| Crystal | Symmetry | System | measured | Functional | Remark | Calculated VBM–CBM gap [eV] |
|---|---|---|---|---|---|---|
| monoclinic NiPtS4 | P2/m, monoclinic | - | - | rVV10 | - | 0.0 |
| TaSe2 | P-6m2 | -2% biaxial strain in the (0001) plane | unstrained TaSe2 (phase not stated): band gap 0 eV (a metal, no gap) | LDA | - | 0.0 |
| V4SiTe8 | F-43m | - | - | HSE06 | - | 0.0 |
| MgMnNi4Au2N2 | I4/mmm | -3% biaxial strain in the (100) plane, other dimensions held | - | HSE03 | not the ground state | 0.0 |
| rhombohedral AsCrF6 | R-3, rhombohedral | - | - | HSE06 | - | 4.4 |
| trigonal ordered Na0.5Li0.5BeSb | P-3m1, trigonal | +1.2% uniaxial strain along [11-20] | - | HLE17 | - | 1.4 |
| InAl2P3 | I-4m2 | +2% biaxial strain in the (001) plane | - | MS-B86bl | - | 1.9 |
| Pb3SnSe3Te | R3m | - | - | HSE06 | - | 0.7 |
| rhombohedral Ga2Mg3O6 | R3m, rhombohedral | on the lattice of Mg3In2O6 | - | evGW0@r²SCAN | - | 3.3 |
| tetragonal AuBaGeSi2 | I4mm, tetragonal | - | - | OFR2 | - | 0.0 |
| monoclinic Br4I2Rb2Te | C2/m, monoclinic | on the lattice of K2TeBr4I2 | - | v2-sregTM | - | 1.7 |
| FeAl | Imma | - | FeAl (Pm-3m): band gap 0 eV (metallic, no gap) | r²SCAN+SOC | - | 0.0 |
| AgCu2PS4 | Pmn21 | - | - | evGW@r²SCAN | - | 2.2 |
| monoclinic AlGa4InP4Sb2 | C2, monoclinic | - | - | B3LYP | - | 1.3 |
| hexagonal ordered Ti0.75Zr0.25C | P-6m2, hexagonal | - | - | HSE12+SOC | - | 0.0 |
| zinc-blende GaSb | F-43m | - | band gap 0.68 eV (300 K) | optB88-vdW | - | 0.0 |
| elpasolite Cs2CuF6K | - | -0.8% biaxial strain in the (111) plane | - | r²SCAN+rVV10 | - | 2.2 |
| tetragonal Ag2InMg3 | P4/mmm, tetragonal | - | - | r²SCAN+SOC | - | 0.0 |
| tetragonal TiV3 | P4/nmm, tetragonal | - | - | HSEsol | - | 0.0 |
| wurtzite cadmium sulfide | - | +2% uniaxial strain along [0001] | unstrained CdS (hexagonal, P63mc): band gap 2.42 eV | WC | - | 0.9 |
| rhombohedral Ag4Ru | R-3m, rhombohedral | - | - | HSE06 | - | 0.0 |
| tetragonal LaMg6Zr | P4/mmm, tetragonal | - | - | HISS | - | 0.0 |
| Al8P4As3Sb | P3m1 | -2.25% uniaxial strain along [11-20] | - | WC | - | 0.0 |
| orthorhombic BrF3K2Pd | Amm2, orthorhombic | - | - | vdW-DF-cx | - | 1.0 |